Computed values

## FeNi2 (#141)
r2SCAN results
formation energy: -0.11 eV per atom

## Y2ZrO5 (#62)
HSE06 results
calculated least direct gap: 4.70 eV
calculated band gap with spin-orbit coupling: 4.69 eV

## monoclinic Gd2MoO6
r2SCANh results
calculated band gap: 3.30 eV
measured: band gap = 3.28 eV (powder, absorption edge from reflection spectrum)

## La2Ni4GeSb3 (#115), (112) face
the study of adsorption in HSE06 (starting from r2SCAN's structures) results
adsorption energy of H by HSE06: -0.37 eV
adsorption energy of CO by HSE06: -1.621 eV
adsorption energy of H less that of CO by HSE06: 1.26 eV

## Bi3PdGe6O18 (P1)
r2SCAN results
volume: 14.8 Å³ per atom

## GeSe3 (#11)
HSE06 results
calculated least direct gap: 0.53 eV
calculated band gap with spin-orbit coupling: 0.34 eV
measured: GeSe3 (amorphous): optical gap = 2.12 eV (film, evaporated, annealed at 250 C, Tauc plot)

## ZrVP (#62)
PBEsol results
magnetic moment: 0.00 μB per atom

## Sc3SbO (#221)
r2SCAN+rVV10 results
density: 5.27 g/cm³
energy above competing phases: 214 meV/atom
cohesive energy: 5.30 eV/atom
states at Fermi level: 1.04 per eV per atom

## Bi6UO12 (#148)
HSE06 with spin-orbit coupling where it matters, at 300 K results
density-of-states mass of the electrons in HSE06: 21.55 mₑ

## Zr2Ta4Al7 (#166)
r2SCAN results
mean energy of a set of vacancies: 1.72 eV

## perovskite zinc metagermanate (#62), iron-on-germanium substitution (FeGe)
the study of a defect (r2SCAN, against HSE06's band edges) results
defect's formation energy in mid-gap, under the growth that favours it: 0.87 eV

## α-molybdic oxide, copper interstitial (Cu_i)
the study of a defect in HSE06 (with r2SCAN+rVV10's lattice and size correction) results
defect's donor level by HSE06, below the conduction-band bottom: 0.32 eV
defect's deepest level by HSE06, from the nearer band edge: 1.34 eV

## ScIrO4 (#13), neutral vacant oxygen site (VO), under oxygen-rich conditions
r2SCAN results
formation energy: 3.04 eV

## alumotantite (aluminium tantalate), aluminum self-interstitial (Al_i)
the study of a defect (r2SCAN, against HSE06's band edges, with one trapped carrier's self-interaction removed) results
defect's formation energy in mid-gap, under the growth that favours it: -2.13 eV
interstitial's formation energy in mid-gap, from its element: -3.85 eV
defect's formation energy in mid-gap on its cheapest site, under the growth that favours it: -2.13 eV

## Ag2MgSiTe4 (#121), tin-on-tellurium substitution (SnTe)
r2SCAN+rVV10, against HSE06's band edges results
defect's donor level, below the conduction-band bottom: 1.39 eV
defect's acceptor level, above the valence-band top: 1.36 eV
defect's deepest level, from the nearer band edge: 0.07 eV

## Ru7B3 (P63mc), interstitial H
r2SCAN results
binding energy of one added H atom: -0.29 eV
volume that one added H atom takes up: 2.1 Å³
change of the cell's net moment with one H atom added: 0.00 μB

## Ti3TcZn2 (#164), (11-20) face
r2SCAN results
adsorption energy of F by r2SCAN: -2.58 eV

## Ta5Os (#12), (11-2) face
r2SCAN results
surface energy: 2.82 J/m²

## indium antimony telluride (#71), (010) face
RPBE results
work function: 4.26 eV

## Ba2La2O5 (Pnma)
r2SCAN results
flatness of the equilibrium shape: 1.045
mean surface energy of the equilibrium shape: 0.78 J/m²
formation energy of a 5 nm particle: -3.084 eV per atom
sphericity of the equilibrium shape: 0.94

## YMoN3 (#15), antimony-on-molybdenum substitution (SbMo)
r2SCAN, against HSE06's band edges results
defect's donor level, below the conduction-band bottom: 1.55 eV
defect's acceptor level, above the valence-band top: 1.43 eV
defect's deepest level, from the nearer band edge: 1.43 eV

## AgCuZnSnTe4 (#82), (114) face
r2SCAN+rVV10 results
surface energy: 0.51 J/m²

## Y3HfO6 (#11)
r2SCAN results
formation energy: -3.58 eV per atom

## Zn3In2F8 (#12)
HSE06 results
calculated least direct gap: 3.99 eV

## Cd2OS (#122)
HSE06 with spin-orbit coupling results
calculated band gap: 1.32 eV

## Ho3RhO6 (#148), (11-20) face
r2SCAN results
surface energy: 1.76 J/m²

## LuIr2Si (#141)
r2SCAN results
magnetic moment: 0.00 μB per atom

## La3Hg (#194)
r2SCAN results
density: 8.09 g/cm³
energy above competing phases: 68 meV/atom
cohesive energy: 3.32 eV/atom
states at Fermi level: 1.19 per eV per atom

## CaSn3O4 (#190)
HSE06 results
calculated band gap: 2.04 eV

## Au2GaBO4 (#82)
r2SCAN results
formation energy: -1.12 eV per atom

## Th5Pb3Ge (#193), (10-10) face
the study of adsorption in HSE06 (starting from r2SCAN's structures) results
adsorption energy of H by HSE06: -0.80 eV
adsorption energy of S by HSE06: -2.92 eV
adsorption energy of H less that of S by HSE06: 2.12 eV

## PbCu32Hg15O64 (#82)
r2SCAN+U results
calculated band gap: 0.00 eV